| Crystal | Space group | Case | Functional | Remark | Result | experiment |
|---|---|---|---|---|---|---|
| Zr6NbC7 | R-3m | Mn substituting for Zr (site 1 of 3), 1 in 18 | r²SCAN | - | near-Fermi-level density of states (DOS, window half-width ≈ 0.4 eV) 0.198 states/eV per atom; spin polarization near EF 1.46 %; total spin moment ms of the cell 2.798 Bohr magnetons; largest on-site spin moment 3.015 Bohr magnetons | - |
| VWAl | P3m1 | (11-20) surface, 8.7 Å film | r²SCAN | - | average nearest-neighbor distance ⟨dNN⟩ 2.558 angstrom; geometric slab thickness excluding atomic radii 6.600 angstrom; smallest interatomic separation 2.481 angstrom | - |
| HgS | Pmmn | (001) surface, 12.4 Å film | PET-OMat-S (machine-learned potential) | doubtful: the cell's symmetry or starting geometry may have kept it from a lower structure | E_surf 0.30 J m⁻² | - |
| Sc3NiCu2 | Cmmm | - | HSE | - | calculated band gap 0.00 eV | - |
| Ru4Pt (10-10) surface | P63/mmc | 9.4 Å slab | r2SCAN+rVV10+SOC | doubtful: it includes the strain energy of another functional's geometry | E_surf 3.23 J m⁻² | - |
| 1T-hafnium disulphide | - | Ru_Hf defect, 1 of 9 replaced | optB88-vdW | - | total spin moment ms of the cell 2 Bohr magnetons; largest on-site spin moment 1.175 Bohr magnetons | - |
| CaY2As2 (101) surface | P4/mbm | 10.5 Å slab | r²SCAN | - | ionization potential (IP) 3.07 eV | - |
| HfNi7As2 (100) surface | I4/mmm | 3.7 Å slab | DFT-LDA | doubtful: it includes the strain energy of another functional's geometry | E_surf 2.27 J m⁻² | - |
| ordered Ti5Al0.5Ga0.5 | C2/m | - | r²SCAN | - | near-Fermi-level density of states (DOS, window half-width ≈ 0.4 eV) 1.179 states/eV per atom; mixing energy relative to Ti5Al and Ti5Ga in the Cmmm structure 0.914 meV per atom | - |
| GeSiN2O | Cc | Ga_Si defect, 25% Ga-doped | HSE | - | calculated largest gap near EF 3.852 eV; calculated ε(lowest unoccupied) − ε(highest occupied) 0.000 eV; total spin moment ms of the cell 1 Bohr magnetons; largest on-site spin moment 0.216 Bohr magnetons | - |
| HfZr2S3Te3 | P1 | 2D form, 1L | HSE12s | - | calculated band gap 0.32 eV | - |
| Sc2NiAs (010) surface | Amm2 | 5.5 Å slab | DFT-LDA | - | near-Fermi-level density of states (DOS, window half-width ≈ 0.2 eV) 1.233 states/eV per atom | - |
| Sr5SnSe6 (010) surface | C2/m | 19.6 Å slab | r²SCAN | - | EA 1.51 eV | - |
| YNiGa2 | Cmcm | - | r²SCAN | - | unit-cell parameter a 4.061 angstrom; b-axis length 10.20 angstrom; cell length c 6.619 angstrom; crystallographic density Dx 6.951 g cm⁻³; average nearest-neighbor distance ⟨dNN⟩ 2.562 angstrom; average nearest-neighbor distance around Ga (CN = 4) 2.505 angstrom | a = 4.131, b = 10.05, c = 6.62 Å (diffraction, on the paper's own axes) |
| GaSBr | Pmn21 | - | rVV10 | - | calculated minimum direct energy gap 1.711 eV | - |
| ordered Ga0.75Al0.25P0.375As0.625 | Pm | P_As (q = 0) defect (site 2 of 5), periodic cell with 32 atoms | TASK | - | calculated largest gap near EF 2.008 eV; calculated ε(lowest unoccupied) − ε(highest occupied) 2.008 eV | - |
| Ta7Mo | P2/m | Ti_Ta defect (site 2 of 4), 1 of 28 replaced | rev-vdW-DF2 | doubtful: it includes the strain energy of another functional's geometry | energy of substitution 0.13 eV | - |
| Ba3SiI2 (010) surface | Fddd | 3.5 Å slab | HISS | - | calculated band gap 0.99 eV | - |
| TaCr2S6 | P-31m | - | r2SCAN+D3(BJ) | - | crystallographic density Dx 4.722 g cm⁻³; average nearest-neighbor distance ⟨dNN⟩ 2.387 angstrom; unit-cell parameter a 5.846 angstrom; cell length c 5.671 angstrom; average nearest-neighbor distance around Ta (CN = 6) 2.435 angstrom; average nearest-neighbor distance around Cr (CN = 6) 2.381 angstrom | - |
| BaCu2Al3 | Cmcm | Au_Cu defect, 1 of 8 replaced | r2SCAN+rVV10 | - | near-Fermi-level density of states (DOS, window half-width ≈ 0.4 eV) 0.260 states/eV per atom | - |
| Fe11Si5 | Pm-3m | - | DFT-LDA | - | near-Fermi-level density of states (DOS, window half-width ≈ 0.4 eV) 0.881 states/eV per atom; spin polarization near EF 27.10 %; largest on-site spin moment 2.446 Bohr magnetons | - |
| RbAlS2 | Ama2 | - | GGA-PBEsol | - | atomic volume 31.0 Å^3/atom | - |
| RuNi | P3m1 | (11-20) surface, 5.3 Å film | HSE | - | near-Fermi-level density of states (DOS, window half-width ≈ 0.2 eV) 0.347 states/eV per atom; spin polarization near EF -7.65 %; largest on-site spin moment 2.157 Bohr magnetons | - |
| Tl2ZnSiTe4 (100) surface | I-42m | 12.5 Å slab | r²SCAN | - | ionization potential (IP) 5.58 eV | - |